Computed values

crystal  space group  case  measured  functional  calculated bandgap energy [eV]
wurtzite GaP  P63mc  (11-20) surface, 7.7 Å film  GaP (P63mc): band gap = 2.19 eV (nanostructure, film, 10 K, photoluminescence excitation)  HSE06@PBE  2.4
HfZrSeS5  -  2D slab  -  HSEsol  1.8
GaAlS3  C2/m  (001) face, 20.3 Å film  -  r2SCAN  1.9
GaAl3  P21/m  (100) face, 13.3 Å film  -  PBEsol  0.0